Crystal, Symmetry, Case, Theory, Remark, Result, measured
Mg2Y3Al, "P-3m1, trigonal", on the lattice of Mg2Y3In, DFT (PBEsol), -, bulk modulus 45 GPa, -
CuZn2P2O8, P-1, -, MACE-MPA-0 (machine-learned potential), -, shear modulus (Hill average) 38.77 GPa; Young's modulus (Hill average) 99.86 GPa; Poisson's ratio (Hill average) 0.288; longitudinal speed of sound in a polycrystal 5.574 km/s; transverse speed of sound in a polycrystal 3.042 km/s; elastic Debye temperature 444.8 K, -
LuWN3, "R3c, rhombohedral", -, DFT (PBEsol), -, elastic constant C33 212.5 GPa; elastic constant C44 34.65 GPa; Poisson's ratio (Hill average) 0.385; longitudinal speed of sound in a polycrystal 4.814 km/s; transverse speed of sound in a polycrystal 2.083 km/s; elastic Debye temperature 307.2 K, -
double perovskite Ba2ZnUO6, -, -, optB86b-vdW, -, calculated band gap 1.83 eV, -
ScMnGe, P4/nmm, -, r²SCAN+rVV10, doubtful: it includes the strain energy of another functional's geometry, formation energy -0.70 eV per atom, -
MgZrRuRh, "P-42m, tetragonal", -, BEEF-vdW, doubtful: it includes the strain energy of another functional's geometry, energy relative to the F-43m order 12.12 meV/atom, -
IrIn2, "Fddd, orthorhombic", +1.5% biaxial strain in the (001) plane, DFT (PBEsol), -, "density of states within about 0.4 eV of the Fermi level 0.545 states/eV per atom; energy relative to the unstrained cell 5.916 meV/atom; mean in-plane stress, positive in tension 3.154 GPa", -
Fe2InSe2, "I4/mmm, tetragonal", -, r²SCAN-L, doubtful: it includes the strain energy of another functional's geometry, formation energy -0.20 eV per atom, -
Pd2Sb, "Cmc21, orthorhombic", -, r2SCAN meta-GGA, -, volume 17.6 Å³ per atom, -
Ne, Im-3m, at 2 GPa, optB86b-vdW, -, electron effective mass 0.74 electron masses, "Ne (solid, Fm-3m) at ambient pressure: electron mass = 0.5 m_e (from Wannier series of CH3I impurity, impurity exciton spectra)"
MnTe2, "P63mc, hexagonal", on the lattice of TiTe2, DFT-LDA, -, density of states within about 0.2 eV of the Fermi level 0.694 states/eV per atom; spin polarisation near the Fermi level 6.17 %; largest spin moment on one atom 3.073 μB, "unstrained MnTe2 (cubic, Pa-3): ordered moment = 5 μB (for Mn, 4.2 K)"
Li, I4/mmm, -, HSEsol, -, volume 20.6 Å³ per atom, "Li (Im-3m): volume = 21.61 Å³/atom (293 K, diffraction)"